Within r²SCAN, Na8CeSi6O18 in R-3m is found to have a volume of 12.8 Å³/atom. As measured, it has a volume of 12.61 Å³/atom (296 K, diffraction).